How well do first-principles methods describe ScAuAl (P-62c)?

Lattice constant c: calculated: r²SCAN 7.536 Å | expt.: 7.242 Å (single crystal, 295 K, single-crystal X-ray diffraction)
Lattice constant a: calculated: r²SCAN 7.131 Å | expt.: 7.229 Å (single crystal, 295 K, single-crystal X-ray diffraction)